| Compound | Space group | Case | Theory | Remark | Highest-frequency Γ mode without LO–TO splitting [cm⁻¹] | expt. |
|---|---|---|---|---|---|---|
| tungsten disilicide (WSi₂) | P6/mmm | - | PET-OMat-S (machine-learned potential) | without LO-TO splitting | 375 | WSi2 (I4/mmm): highest zone-centre phonon = 450 cm⁻¹ (film, Raman scattering) |
| Cr3 Ge2 | P-6m2 | - | GGA-PBEsol | without LO-TO splitting | 386 | - |
| NaCl-type tin arsenide | - | - | DFT-LDA | without LO-TO splitting | 97 | - |
| Pd1 Pt1 Si1 | F-43m | uniaxial ε_[001] = +3%, ε_⊥ = 0 | rev-vdW-DF2 | doubtful: differences from other cells or methods may come from unequal k-meshes, smearings or other settings; without LO-TO splitting | 306 | - |
| Co2 Fe3 Ni7 | P-4m2 | - | SevenNet-0 (machine-learned potential) | without LO-TO splitting | 273 | - |
| Ca1 Mn1 Sb2 | I4/mmm | - | GGA-PBE | not the ground state; without LO-TO splitting | 200 | - |
| zinc telluride (ZnTe) | P6₃mc | - | PBE+D3 | without LO-TO splitting | 210 | ZnTe (F-43m): highest zone-centre phonon = 176.8 cm⁻¹ (inelastic neutron scattering at room temperature) |
| MgZnO2 | Pmc21 | +1% uniaxial strain along [100] | r2SCAN meta-GGA | without LO-TO splitting | 554 | - |
| SrBiS2F | P4/nmm | - | PBE+D3(BJ) | without LO-TO splitting | 371 | - |
| Hf4PtZn | C2/m | - | SevenNet-0 (machine-learned potential) | without LO-TO splitting | 142 | - |
| As2 Co1 Mn1 V2 | R3m | - | PET-OMat-S (machine-learned potential) | without LO-TO splitting | 321 | - |
| L10 NiFe | P4/mmm | - | GGA-PBE | without LO-TO splitting | 294 | - |
| InS | R3m | on the lattice of InSe | MACE-MPA-0+D3(BJ) (machine-learned potential) | without LO-TO splitting | 268 | unstrained InS (Pnnm): highest zone-centre phonon = 317.6 cm⁻¹ (single crystal, 300 K, Raman scattering) |
| Cu3Au-type PdCu₃ | - | - | PW91 | without LO-TO splitting | 240 | - |
| Al1 As1 Ga1 In2 P3 | Cm | - | r2SCAN meta-GGA | without LO-TO splitting | 423 | - |
| ScSbSTe2 | - | sheet | SevenNet-l3i5+D3(BJ) (machine-learned potential) | without LO-TO splitting | 262 | - |